Simulation summary

formula, symmetry, system, measured, method, result
monoclinic ordered Hg0.5Zn0.5Se, "Cm, #8", -0.75% uniaxial strain along [11-20], -, HSE06, lattice constant a 7.228 Å; lattice constant b 4.197 Å; lattice constant c 7.305 Å; density 6.725 g/cm³; mean distance to the nearest neighbour 2.519 Å; shortest distance from Se to its first shell of neighbours 2.459 Å
TiCr2AlC2, P63/mmc, -, "a = 2.926, c = 17.867 Å (295 K, powder X-ray diffraction), density = 5.04 g/cm³ (ceramic)", PBEsol, lattice constant a 2.882 Å; lattice constant c 17.68 Å; density 5.300 g/cm³; mean distance to the nearest neighbour 2.096 Å; shortest distance from Ti to its first shell of neighbours 2.126 Å; longest distance from Ti to its first shell of neighbours 2.126 Å
monoclinic Pb8Cd2SeS5Te4, "Cm, #8", -, -, PBEsol, lattice constant a 34.91 Å; lattice constant b 4.262 Å; lattice constant c 7.414 Å; density 7.944 g/cm³; mean distance to the nearest neighbour 2.943 Å; β of the conventional cell 93.98 °
tetragonal CaC2, "P4_2/mnm, #136", -, CaC2 (I4/mmm): density = 2.11 g/cm³, r²SCAN, lattice constant a 4.409 Å; lattice constant c 5.338 Å; density 2.052 g/cm³; mean distance to the nearest neighbour 1.664 Å
1T-TiTe2, -, -0.5% uniaxial strain along [11-20], "unstrained TiTe2 (CdI2 type, P-3m1): a = 3.76, c = 6.52 Å; unstrained TiTe2 (hexagonal, P-3m1): density = 6.34 g/cm³", r²SCAN+D3(BJ), lattice constant a 3.775 Å; lattice constant c 6.568 Å; density 6.228 g/cm³; mean distance to the nearest neighbour 2.758 Å; shortest distance from Te to its first shell of neighbours 2.758 Å; longest distance from Te to its first shell of neighbours 2.762 Å
monoclinic CaSiP2O8, "C2/c, #15", -2.4% uniaxial strain along [001], -, r²SCAN, lattice constant a 15.42 Å; lattice constant b 4.996 Å; lattice constant c 7.511 Å; density 3.292 g/cm³; mean distance to the nearest neighbour 1.613 Å; shortest distance from P to its first shell of neighbours 1.501 Å
cubic Sr2AlNbO6, "Fm-3m, #225", +3.6% uniaxial strain along [111], "unstrained Sr2AlNbO6 (Fm-3m): a = 7.779 Å (295 K, X-ray powder diffraction)", HSE06, lattice constant a 7.827 Å; density 5.425 g/cm³; mean distance to the nearest neighbour 2.096 Å; shortest distance from Sr to its first shell of neighbours 2.727 Å; longest distance from Sr to its first shell of neighbours 2.829 Å; mean transverse strain -0.738 %
MnFe, C2/m, -, -, PBEsol, lattice constant a 8.836 Å; lattice constant b 2.438 Å; lattice constant c 4.242 Å; density 9.171 g/cm³; mean distance to the nearest neighbour 2.380 Å; β of the conventional cell 118.6 °
orthorhombic Au6InSb, "Pmm2, #25", -3% uniaxial strain along [100], -, r²SCAN, lattice constant a 4.806 Å; lattice constant b 6.080 Å; lattice constant c 5.172 Å; density 15.58 g/cm³; mean distance to the nearest neighbour 2.937 Å; shortest distance from Sb to its first shell of neighbours 2.964 Å
monoclinic ordered PbSe0.5Te0.5, "Cm, #8", -, -, r²SCAN+rVV10, lattice constant a 12.32 Å; lattice constant b 4.390 Å; lattice constant c 4.684 Å; density 8.143 g/cm³; mean distance to the nearest neighbour 2.908 Å; β of the conventional cell 90.45 °
C4H12I4N2, P-1, at 3 GPa, "C4H12I4N2 (P-1): a = 6.515, b = 7.495, c = 8.13 Å (single crystal, 295 K, single-crystal X-ray diffraction, on the paper's own axes)", HSE06+D3, lattice constant a 6.295 Å; lattice constant b 7.112 Å; lattice constant c 7.788 Å; density 3.603 g/cm³; mean distance to the nearest neighbour 1.356 Å; shortest distance from C to its first shell of neighbours 1.084 Å
rhombohedral Bi3Se4, "R-3m, #166", +1% uniaxial strain along [0001], "unstrained Bi3Se4 (R-3m): a = 4.22, c = 40.4 Å (diffraction)", r²SCAN+D3(BJ), lattice constant a 4.313 Å; lattice constant c 38.14 Å; density 7.646 g/cm³; mean distance to the nearest neighbour 2.903 Å; shortest distance from Se to its first shell of neighbours 2.849 Å; longest distance from Se to its first shell of neighbours 3.175 Å
monoclinic Sc2CuC2, "C2/m, #12", -2% uniaxial strain along [001], -, r²SCAN, lattice constant a 10.33 Å; lattice constant b 4.689 Å; lattice constant c 6.441 Å; density 4.311 g/cm³; mean distance to the nearest neighbour 2.033 Å; shortest distance from Sc to its first shell of neighbours 2.181 Å
hexagonal SrTa4O11, "P6_322, #182", at 16 GPa, "SrTa4O11 (P6322) at ambient pressure: a = 6.254, c = 12.332 Å (295 K, diffraction)", HSE06, lattice constant a 6.078 Å; lattice constant c 12.09 Å; density 8.477 g/cm³; mean distance to the nearest neighbour 1.980 Å; shortest distance from O to its first shell of neighbours 1.931 Å; longest distance from O to its first shell of neighbours 2.001 Å
monoclinic C2As2F12N2Te4, "P2_1/c, #14", at 3 GPa, -, r²SCAN+D3(BJ), lattice constant a 6.081 Å; lattice constant b 10.04 Å; lattice constant c 12.56 Å; density 4.375 g/cm³; mean distance to the nearest neighbour 1.797 Å; shortest distance from C to its first shell of neighbours 1.155 Å
monoclinic Sn6S5, "C2/m, #12", -0.8% uniaxial strain along [001], -, r²SCAN, lattice constant a 7.096 Å; lattice constant b 12.88 Å; lattice constant c 6.534 Å; density 5.249 g/cm³; mean distance to the nearest neighbour 2.660 Å; shortest distance from S to its first shell of neighbours 2.631 Å